With PBE+D3, we obtain for BiSbSe₃ [#160] (remark: doubtful: it includes the strain energy of another functional's geometry) a formation energy of -0.32 eV per atom.
Calculations on CdO [F-43m] with PET-OMat-S (machine-learned potential) yield a mean atomic volume of 17.1 Å³/atom. As measured, CdO (Fm-3m) has a volume of 12.95 Å³/atom (diffraction).
With DFT-LDA, we obtain for tetragonal tungsten trioxide [#130] a calculated widest band gap in the vicinity of the Fermi level of 0.851 eV and a calculated HOMO-LUMO energy gap ΔEHL of 0.851 eV. In experiments on WO3 (P21/c), the band gap is 2.6 eV.
Calculations on a tin substitutional on phosphorus (Sn_{P}) in Al₂NP [#156] (-2% biaxial strain in the (0001) plane (indexed on the ordered cell), 25% Sn doping) with r2SCAN meta-GGA yield a calculated HOMO-LUMO energy gap ΔEHL of 0.000 eV.
With LAK, we obtain for Bi substituting for Se (site 4 of 4) in InGa3Se4 [P3m1] (1 in 16) (remark: doubtful) a net spin magnetisation per cell of 0.333 Bohr magnetons and a largest atomic spin magnetic moment of 0.057 Bohr magnetons.
With r2SCAN meta-GGA, we obtain for Ga₄AlPAs₄(100) [#44] (slab thickness = 8.0 Å) a surface energy per unit area of 0.78 J/m^2.
With DFT (PBEsol), we obtain for a cadmium substitutional on gallium (Cd_{Ga}) in InGaN₂ [#122] (1-in-8 replacement) an energy of substitution of 3.53 eV.
Calculations on Ba4TiSn3O12 [Im-3m] with PBE0 yield a calculated band gap of 4.25 eV.
Calculations on a neutral nitrogen vacancy (V_{N}) in HfZrN₂ [#187] (supercell of 36 atoms) with r2SCAN meta-GGA yield a mean density of states in a window of roughly ±0.4 eV centred on EF of 0.266 states/eV per atom.
Calculations on α-quartz silica(0001) [#154] (slab thickness = 9.1 Å) with PBE+D4 (remark: doubtful: it includes the strain energy of another functional's geometry) yield a surface energy per unit area of 2.41 J/m^2. In experiments on SiO2 (quartz, P3121), the mean surface energy is 0.78 J/m² (powder).
Calculations on WSTe [#164] with rev-vdW-DF2 yield a unit-cell parameter a of 3.354 Å, a lattice constant c of 13.32 Å, a theoretical density of 8.791 g/cm3, an average nearest-neighbor distance ⟨dNN⟩ of 2.538 Å and an average interlayer distance d of 6.659 Å.
Calculations on the (110) facet of HZO (HfZrO₄) [#88] (slab thickness = 3.6 Å) with DFT (PBE) yield an EA of 2.42 eV.
Calculations on Ga₂PAs(100) [#31] (slab thickness = 7.9 Å) with DFT (PBE) yield an EA of 3.78 eV.
With DFT-LDA, we obtain for the (001) surface of MnMoO4 [P2/c] (7.1 Å film) (remark: not the ground state) a work function of 5.21 eV.
Calculations on K2S [Fm-3m] with DFT (PBE) yield a unit-cell parameter a of 7.461 Å. In experiments on K2S (Fm-3m), a = 7.406 Å (anti-fluorite, 298 K).
With PBEsol+D3(BJ), we obtain for InGa₂Sb₃(100) [#119] (slab thickness = 8.8 Å) an EA of 4.04 eV.
Calculations on Si₄C [#119] with DFT (PBEsol) yield a unit-cell parameter a of 3.506 Å, a lattice constant c of 25.43 Å, a theoretical density of 2.642 g/cm3, an average nearest-neighbor distance ⟨dNN⟩ of 2.117 Å and a minimum nearest-neighbour distance of 2.009 Å.
With DFT-LDA, we obtain for Fe₂SeTe(100) [#59] (slab thickness = 3.9 Å) a mean density of states in a window of roughly ±0.2 eV centred on EF of 1.014 states/eV per atom, a spin polarisation of the electronic states near the Fermi level of -31.42 % and a largest atomic spin magnetic moment of 1.022 Bohr magnetons.
Calculations on a neutral C vacancy (site 1 of 2) in Si2CGe [R3m] (32-atom cell, from the pure elements) with PET-OMat-S (machine-learned potential) yield an E_form of 1.42 eV.
Calculations on Mg2SSe [R-3m] with MACE-MPA-0 (machine-learned potential) yield a formation energy of -1.32 eV per atom.
Calculations on the (101) surface of RuNiSi4 [P4/mmm] (12.8 Å film) with r2SCAN meta-GGA yield a work function of 5.13 eV.
Calculations on the (11-20) surface of Zr2CS MAX phase [P63/mmc] (8.6 Å film) with DFT (PBE) yield an average nearest-neighbor distance ⟨dNN⟩ of 2.335 Å, a slab thickness between the outermost nuclei of 7.273 Å and a minimum nearest-neighbour distance of 2.223 Å.
Calculations on alpha-magnesium hydride with PET-OMat-S (machine-learned potential) yield a mean atomic volume of 10.2 Å³/atom. Experimentally, it has a volume of 10.27 Å³/atom (diffraction).
Calculations on monoclinic sodium hydroxide with r2SCAN meta-GGA (remark: doubtful) yield a lattice constant c of 5.715 Å.
Calculations on B1 lead sulfide with PET-OMat-S (machine-learned potential) yield a mean atomic volume of 27.0 Å³/atom. Experiment gives PbS (Fm-3m) a volume of 25.91 Å³/atom (150 K, diffraction).
Calculations on the (001) surface of ZrTiO4 [C2/m] (6.5 Å film) with DFT (PBEsol) yield an ionisation energy of 8.44 eV.
Calculations on delafossite PtCoO₂ with DFT (PBEsol) yield a mean atomic volume of 10.1 Å³/atom.
With PET-MAD-S 1.6 (machine-learned potential), we obtain for a freestanding sheet of Pt₂TeSSe₂ (remark: doubtful: the cell and its end members may not have kept one structure) an alloy formation energy referenced to the corresponding PtSSe and PtTeSe sheets of -6.074 meV atom⁻¹.
With EAM (force field), we obtain for Pd₂Au₃ [#12] a lowest zone-center optical phonon frequency (negative if imaginary) of 65.68 cm^-1.
Calculations on an antimony substitutional on tantalum (Sb_{Ta}) in TaWO₄ [#187] (1-in-4 replacement) with rVV10 (remark: doubtful) yield an energy of substitution of 6.08 eV.
Calculations on a neutral zirconium antisite on the titanium site (Zr_{Ti}) (site 1 of 2) in HfZrTi₂O₈ [#6] (24-atom cell, chemical potentials of the pure elements) with LAK (remark: doubtful: it includes the strain energy of another functional's geometry) yield an E_form of -0.74 eV.
Calculations on CuMg₂GaS₄ [#121] with SevenNet-0 (machine-learned potential) yield an arithmetic mean of the Voigt and Reuss shear moduli of 24.46 GPa, a VRH Young's modulus of 64.80 GPa, a C11 of 81.52 GPa, a C12 of 51.42 GPa, a C13 of 51.39 GPa and a C33 of 82.11 GPa.